| compound | symmetry | case | experimental value | method | remark | result |
|---|---|---|---|---|---|---|
| As3Be2GePSn | P1, #1 | - | - | GLLB-SC | - | theoretical smallest direct gap 1.477 eV |
| B1 cadmium oxide | - | [001] axis strained uniaxially by -4.5% | unstrained CdO (rocksalt, Fm-3m): smallest direct gap = 2.3 eV (optical band gap) | HSE06 | doubtful | theoretical smallest direct gap 2.207 eV |
| AsBi3S2Te4 | R3m, #160 | - | - | PBEsol+D3(BJ) | - | theoretical smallest direct gap 0.344 eV |
| Br5K3Tl2 | I4/mmm, #139 | - | - | evGW@r²SCAN | - | theoretical smallest direct gap 4.925 eV |
| GaIn2SSe2 | P3m1, #156 | [1-100]–[0001] shear strain: +3.6% | - | r²SCAN0 | - | theoretical smallest direct gap 2.170 eV |
| scheelite lutetium orthovanadate | - | [001]–[100] shear strain: +1.5% | unstrained LuVO4 (I41/amd): band gap = 3.87 eV (luminescence excitation spectra) | LAK | - | theoretical smallest direct gap 3.053 eV |
| Rb2Ag2HfSe4 | C222 | - | - | LDA | - | theoretical smallest direct gap 1.746 eV |
| CS2 (carbon disulfide) | R-3c, #167 | at a pressure of 1 GPa | - | HSE06+D3 | - | theoretical smallest direct gap 3.895 eV |
| O3-sodium cobalt oxide | - | [1-100] axis strained uniaxially by +0.5% | - | PBEsol | - | theoretical smallest direct gap 0.914 eV |
| GaN4Sc2Y | Cm, #8 | in the unit cell of YSc2InN4 | - | r2SCAN | - | theoretical smallest direct gap 1.800 eV |
| MgS3Sr2 | P-3m1, #164 | - | - | HSE06 | - | theoretical smallest direct gap 4.093 eV; shear modulus (Hill average) 32.63 GPa; Young's modulus (Hill average) 82.46 GPa; elastic constant C11 95.00 GPa; elastic constant C12 42.33 GPa; elastic constant C13 36.08 GPa |
| AgInSe2 (silver indium selenide) | P4_2/m, #84 | [100] axis strained uniaxially by -0.5% | unstrained AgInSe2 (chalcopyrite, I-42d): band gap = 1.24 eV (direct) | HLE17 | - | theoretical smallest direct gap 3.074 eV |
| Bi2O6U | P-3m1, #164 | biaxially strained by +0.5% in the (0001) plane | - | HSE06 | - | theoretical smallest direct gap 3.156 eV |
| C6H16Al2Cl4N2 | P-1, #2 | [010] axis strained uniaxially by -1% | - | HSE06+D3 | - | theoretical smallest direct gap 7.235 eV |
| Ba2Bi2O5 | P2_1/c, #14 | at a pressure of 4.5 GPa | - | PBEsol | - | theoretical smallest direct gap 1.839 eV |
| LiLuNiGe | F-43m | - | - | HSE06 | - | theoretical smallest direct gap 1.195 eV; hole mass (harmonic mean over directions) 0.218 m_e |